PBE+U predicts that FeMnNa14O9 (No. 143) has an enthalpy of formation of -1.5 eV atom⁻¹.

SCAN gives C5Si3W2 (No. 160) (remark: doubtful: it includes the strain energy of another functional's geometry) an enthalpy of formation of 0.1 eV atom⁻¹.

DFT-PBEsol gives Co3FeSi4 (No. 146) an enthalpy of formation of -0.7 eV atom⁻¹.

SevenNet-0 (machine-learned potential) gives TiSi5N8 (Pm) an enthalpy of formation of -1.1 eV atom⁻¹.

DFT-PBE predicts that Ir2O8RuTi (No. 35) has an enthalpy of formation of -1.4 eV atom⁻¹.

DFT (LDA) gives NiSb (No. 225) an enthalpy of formation of 0.0 eV atom⁻¹. In experiments on NiSb (P63/mmc), the formation enthalpy is -70.6 kJ/mol (give or take 0.019, at 298 K, by direct synthesis calorimetry).

DFT (r2SCAN) gives I2PPbY (No. 187) (remark: doubtful: it includes the strain energy of another functional's geometry) an enthalpy of formation of -0.7 eV atom⁻¹.

MACE-MPA-0+D3(BJ) (machine-learned potential) predicts that Ba2TiSiO6 (Fm-3m) has an enthalpy of formation of -3.1 eV atom⁻¹.

DFT-PBE predicts that AuBi2 (P6/mmm) has an enthalpy of formation of 0.2 eV atom⁻¹.

DFT-PBE predicts that Ga4HfNb (No. 47) has an enthalpy of formation of -0.2 eV atom⁻¹.

r2SCAN+D3(BJ) gives AlB3N3Sb (No. 25) (remark: doubtful: it includes the strain energy of another functional's geometry) an enthalpy of formation of -0.2 eV atom⁻¹.

PBE+U predicts that Mn2O9Sr3W (No. 186) has an enthalpy of formation of -2.6 eV atom⁻¹.